Calculated properties

Within r2SCAN+rVV10, NaTlTe [Pnma] is found to have a cell volume per atom of 31.2 Å³ per atom.

Within r²SCAN, KAg23S8F8 [P1] is found to have a cell volume per atom of 17.9 Å³ per atom.

Within HSE06, stillwellite-type PrGeBO5 [P31] is found to have a cell volume per atom of 11.9 Å³ per atom.

Within r²SCAN, HgCd2O3 [R-3m] is found to have a cell volume per atom of 15.1 Å³ per atom.

Within PBEsol, orthorhombic W3In2O12 is found to have a cell volume per atom of 18.9 Å³ per atom. Experiment gives it a volume of 18.38 Å³/atom (diffraction).

Ca4TiN4 [P-1] was studied in HSE06, where its cell volume per atom equals 15.6 Å³ per atom. In experiments on it, the volume is 15.77 Å³/atom (diffraction).

Within r²SCAN, Hf4ZrN4 [C2/m] is found to have a cell volume per atom of 13.0 Å³ per atom.

Within r²SCAN, Ti2Ga2O7 [P2/m] is found to have a cell volume per atom of 10.8 Å³ per atom.

ZnMg3Te4 [P-43m] was studied in HSEsol, where its cell volume per atom equals 31.8 Å³ per atom.

Within r²SCAN, Sn5Co2La4 [Amm2] is found to have a cell volume per atom of 28.6 Å³ per atom.

Within r²SCAN, Ru4Ca3Ge4 [I-43m] is found to have a cell volume per atom of 19.6 Å³ per atom.

Within r²SCAN, Gd3SnO [Pnma] is found to have a cell volume per atom of 23.0 Å³ per atom.

Within r²SCAN, Zn8OsGe7As12P4 [P1] is found to have a cell volume per atom of 21.7 Å³ per atom.

Within r²SCAN, In2Pt2Sc [P-3m1] is found to have a cell volume per atom of 20.0 Å³ per atom.

Within r²SCAN, Pt5ZnSi [P4/mmm] is found to have a cell volume per atom of 15.2 Å³ per atom.

Within PBE0, RhAl8Ca3O16 [Cm] is found to have a cell volume per atom of 10.2 Å³ per atom.